{"formula": "VSi2 (10-12) surface", "sg": "No. 180", "case": "outer planes as cut: Si/VSi/V/VSi at depths of 0.0/0.4/0.8/1.2 Å", "xc": "optB88-vdW//rev-vdW-DF2", "remark": "not checked against measurements", "work function [eV]": 4.52, "expt.": "VSi2 (P6422): work function = 4.63 eV (photoemission in ultrahigh vacuum)"}
{"formula": "polar orthorhombic (Pca21) HfO2 with Ca on 3.12% of the cation sites and compensating vacancies on 1.56% of the O sites", "case": "stress-free, one quasi-random Hf31CaO63 cell, uniform polarization reversal with oxygen crossing the cation planes, through Pbcm", "xc": "PBEsol", "remark": "not checked against measurements", "switching barrier [meV per formula unit]": 167.4, "energy of the reversed state relative to the start, with the dopants left in place [meV per formula unit]": -0.1, "spontaneous polarization (half the charge switched along c) [μC/cm²]": 66.3}
{"formula": "wurtzite AlN co-doped with Ca (16.7% of cation sites) and Ta (8.33% of cation sites)", "case": "stress-free, one Al36Ca8Ta4N48 SQS, most favourable unconstrained ferroelectric reversal path identified in a cell of 48 f.u.", "xc": "HSE06 on r²SCAN+rVV10 geometries", "remark": "not checked against measurements", "switching barrier [meV per formula unit]": 68.1}
{"formula": "gas-phase reaction SnMe3(OEt) → SnMe3 + OEt", "xc": "ωB97M-V//PBE0-D3(BJ)", "remark": "not checked against measurements", "bond dissociation enthalpy at 298 K [kJ/mol]": 338.3, "Gibbs energy of reaction at 298 K and 1 bar [kJ/mol]": 286, "Gibbs energy of reaction at 500 K and 1 bar [kJ/mol]": 247, "Gibbs energy of reaction at 700 K and 1 bar [kJ/mol]": 208}